Simulation summary

At the r2SCAN+rVV10 level, Rb2Pa2USe6 (C2/m) shows a magnetisation of 0.19 T and a spin polarisation at Fermi level of 100 %.
At the r2SCAN meta-GGA level, Ca6Cu2Zn (Immm) shows a magnetisation of 0.023 T and a spin polarisation at Fermi level of 1 %.
At the r2SCAN meta-GGA level, Cu2CoTi3S8 (R-3m) shows a magnetisation of 0.044 T and a spin polarisation at Fermi level of 78 %.
According to r2SCAN meta-GGA, ZrNi$_{5}$Al$_{4}$ (P4/mmm, no. 123) has a magnetisation of 0.034 T and a spin polarisation at Fermi level of 2 %.
According to r2SCAN meta-GGA, ordered La$_{3}$In$_{0.75}$Ga$_{0.25}$ (P4/mmm, no. 123) has a magnetisation of 0.062 T and a spin polarisation at Fermi level of 14 %.
At the r2SCAN+rVV10 level, VSe2 (C2/m) shows a magnetisation of 0.21 T and a spin polarisation at Fermi level of 81 %.
According to r2SCAN+rVV10, K$_{3}$PaTi$_{2}$Te$_{6}$ (C2/m, no. 12) has a magnetisation of 0.12 T and a spin polarisation at Fermi level of 100 %.
According to r2SCAN meta-GGA, SrRh$_{2}$Ga$_{2}$B (P4/mmm, no. 123) has a magnetisation of 0.039 T and a spin polarisation at Fermi level of 48 %.
According to r2SCAN meta-GGA, Sc$_{3}$Ti$_{3}$In$_{2}$ (Pm, no. 6) has a magnetisation of 0.48 T and a spin polarisation at Fermi level of 70 %.
At the r2SCAN meta-GGA level, Ta$_{4}$Ru$_{5}$In (P4/mmm, no. 123) shows a magnetisation of 0.11 T and a spin polarisation at Fermi level of 56 %.
At the r2SCAN+U level, CrVWO$_{6}$ (P$\bar{3}$1c, no. 163) shows a magnetisation of 0.62 T.
At the r2SCAN meta-GGA level, Ba$_{8}$Rh$_{2}$Ag (C2/m, no. 12) shows a magnetisation of 0.008 T and a spin polarisation at Fermi level of 7 %.
At the r2SCAN+rVV10 level, Na$_{3}$Ag$_{2}$Cl$_{6}$ (R$\bar{3}$m, no. 166) shows a magnetisation of 0.048 T and a spin polarisation at Fermi level of -93 %.
According to r2SCAN+U, Rb$_{3}$La$_{3}$NpO$_{8}$ (R$\bar{3}$m, no. 166) has a magnetisation of 0.11 T.
At the r2SCAN meta-GGA level, CeAg2Ge2 (I4/mmm) shows a magnetisation of 0.11 T and a spin polarisation at Fermi level of 19 %. In the lab, CeAg2Ge2 (I4/mmm) shows a saturation moment per atom of 0.32 μB (in a saturating field, along a, 2 K, SQUID magnetisation at 70 kOe along [100]).
According to r2SCAN+U, K$_{2}$NaMoF$_{6}$ (Fm$\bar{3}$m, no. 225) has a magnetisation of 0.23 T.